Simulation summary

1. chalcopyrite CuInS2 (I-42d): r²SCAN B0 74 GPa [measured: bulk modulus 75 GPa]
2. niobium nickel phosphide NbNi4P2 (P42/mnm): MACE-MPA-0 (machine-learned potential) B0 200 GPa
3. scandium hafnium oxide Sc3HfO (Cm): MACE-MPA-0 (machine-learned potential) B0 96 GPa
4. yttrium iron carbide Y2FeC2 (C2/m): MACE-MPA-0 (machine-learned potential) B0 108 GPa
5. Ba2CuAsO (P21/m): GGA-PBEsol B0 55 GPa
6. magnesium ruthenium germanide MgRu2Ge2 (I4/mmm): GGA-PBEsol B0 140 GPa
7. zirconium titanium niobium nitride ZrTiNbN3 (I4mm): GGA-PBEsol B0 285 GPa
8. magnesium copper phosphide MgCuP (P63/mmc): HSE03 B0 87 GPa
9. intermetallic HfPtGa6 (R-3m): SevenNet-l3i5 (machine-learned potential) (remark: doubtful: it relaxed to a cell whose proportions differ from the given one's by over 8%) B0 83 GPa
10. intermetallic Sr2Ca4La (P3m1): MACE-MPA-0 (machine-learned potential) B0 18 GPa
11. AgAlTeSe (I212121): r²SCAN B0 52 GPa
12. tin germanide Sn5Ge7 (Cm): GFN1-xTB (tight binding) B0 67 GPa
13. silver zinc gallium oxide AgZn2GaO4 (I-42m): GGA-PBEsol B0 134 GPa
14. magnesium mercury zinc telluride Mg2Hg3Zn2Te7 (Cm): PET-OMAD-S (machine-learned potential) B0 40 GPa
15. magnesium lead selenide Mg4PbSe5 (Imm2): GGA-PBEsol B0 43 GPa
16. MgZnSiO4 (P2/m): GGA-PBEsol B0 147 GPa
17. ordered ZrSe0.75S0.25 (I4mm): MACE-MPA-0 (machine-learned potential) B0 63 GPa
18. Mn2Fe4MgZnN2 (I4/mmm): PET-OMat-S (machine-learned potential) B0 72 GPa
19. intermetallic Ba2Sr3Ca (Amm2): r²SCAN B0 10 GPa
20. intermetallic Pd4AgAu3Zn2 (Amm2): r²SCAN B0 153 GPa
21. calcium gold germanide Ca5Au4Ge (P4/mmm): GGA-PBEsol B0 56 GPa
22. La8As5S3 (R-3m): GGA-PBEsol B0 77 GPa
23. AlGa2S3 (Cm): PET-OMAD-S+D3(BJ) (machine-learned potential) B0 35 GPa
24. intermetallic Rb2Al3 (I4/mmm): MACE-MPA-0 (machine-learned potential) B0 17 GPa